DFT results

When SnCu3 (Pm-3m, cubic) is calculated with LDA, the density of states within about 0.2 eV of the Fermi level is 0.278 states/eV per atom and the mean Fermi velocity is 11.03 10⁵ m/s.
We ran rVV10 on Va(Sn)[0] (site 1 of 3) in Sn3ZrS7Te (P3m1, trigonal) (36-atom supercell, elemental reference states) and found that its defect formation energy is 0.50 eV.
We ran PET-OMat-S (machine-learned potential) on SnZn2AuSr (I4mm, tetragonal) and found that its shear modulus (Hill average) is 14.34 GPa, its Young's modulus (Hill average) is 39.45 GPa, its elastic constant C11 is 78.82 GPa, its elastic constant C12 is 31.74 GPa, its elastic constant C13 is 47.28 GPa and its elastic constant C33 is 65.62 GPa.
When stannite CZGSe (I-42m, tetragonal) is calculated with SOGGA11-X (remark: doubtful), the calculated widest gap near the Fermi level is 2.641 eV. In experiments on Cu2ZnGeSe4 (I-4), the band gap is 1.38 eV (powder, diffuse reflectance).
When Ru3ZrHf2Ge2Si (Amm2, orthorhombic) is calculated with r²SCAN, the volume is 16.0 Å³/atom.
When InSc2AlN4 (P2/m, monoclinic) is calculated with r²SCAN, the volume is 11.0 Å³/atom.
When a nanosheet of SnZrHf2S8 (C2/m, monoclinic) (3L) is calculated with HSE06+D3(BJ), the calculated smallest direct gap is 2.071 eV and the hole mass (harmonic mean over directions) is 2.268 m_e.
We ran HISS on a slab model of the (010) surface of La2OS2 (thickness ≈ 8 Å, indices referred to the ordered cell, Te substituted for the outermost S) and found that its ionization energy is 4.93 eV.
We ran vdW-DF2 on Mo(Rh) (12-fold site) in Al5Rh2 (P63/mmc, hexagonal) (1/8 substitution) and found that its density of states within about 0.4 eV of the Fermi level is 0.323 states/eV per atom.
When Cu(Ti) in geikielite (magnesium metatitanate) (1/14 substitution) is calculated with r2SCAN0 (remark: doubtful: the run may have ended in a false, metastable or unconverged electronic or spin state), the calculated widest gap near the Fermi level is 2.588 eV, the calculated gap between filled and empty levels is 0.000 eV and the largest spin moment on one atom is 0.941 μB. Measurements on undoped MgTiO3 (R-3) find a band gap of 3.7 eV (298 K).
When Hg2Zn3Se2Te3 (Cm, monoclinic) is calculated with PET-OMAD-S (machine-learned potential), the volume is 28.2 Å³/atom.
We ran MACE-MPA-0 (machine-learned potential) on TiHfNb4Ta4C10 (P2/m, monoclinic) and found that its volume is 11.3 Å³/atom.
We ran r²SCAN on Zr4Si4Te2SeS (I4mm) and found that its bulk modulus is 59 GPa.
When substitutional vanadium on the Pt site (next to 3 Pt and 3 Te) in mitrofanovite Pt3Te4 (R-3m, rhombohedral) (1/12 substitution) is calculated with SevenNet-l3i5 (machine-learned potential), the substitution energy is 0.39 eV.
When InAlGa6As7Sb (Cm, monoclinic) is calculated with AM05 (remark: doubtful: it includes the strain energy of another functional's geometry), the energy of formation is -0.27 eV/atom.
We ran r2SCAN+D3(BJ)-ATM on Ru substituting for Zn in LiNbO3-type ZnSnO3 (R3c) (1 in 8) and found that its net spin moment of the cell is 0.073 μB and its largest spin moment on one atom is 0.056 μB.
When O(i)[0] in CdCaI4 (C2/m, monoclinic) (36-atom supercell, elemental reference states) is calculated with LDA (remark: doubtful: it includes the strain energy of another functional's geometry), the defect formation energy is -0.58 eV.
When the (10-10) surface of Mg2Ga (R32) (9.2 Å film) is calculated with SCAN+rVV10, the work function is 3.59 eV.
When Cu(i)[0] in MgSr2S3 (P-3m1, trigonal) (supercell of 24 atoms) is calculated with BLYP (remark: doubtful), the net spin moment of the cell is 0.078 μB and the largest spin moment on one atom is 0.003 μB.
We ran rMS-RPBEl on the (10-11) face of Rh4FeSi2 (R-3m, rhombohedral) (10.4 Å slab) and found that its density of states within about 0.2 eV of the Fermi level is 0.514 states/eV per atom, its spin polarisation near the Fermi level is -0.93 % and its largest spin moment on one atom is 3.166 μB.
We ran MACE-MPA-0 (machine-learned potential) on Ca3ZnAl3Ge2 (P-62m) and found that its energy of formation is -0.45 eV/atom.
We ran HSE on the (001) surface of In5As3Sb2 (C2/m) (13.1 Å film) and found that its density of states within about 0.2 eV of the Fermi level is 0.318 states/eV per atom.
We ran vdW-DF3-opt2 on a nanosheet of Sn2TaSe6 and found that its density of states within about 0.4 eV of the Fermi level is 0.276 states/eV per atom.
When the (001) face of PtPS (P213, cubic) (8.7 Å slab) is calculated with r²SCAN, the surface energy is 0.41 J/m2.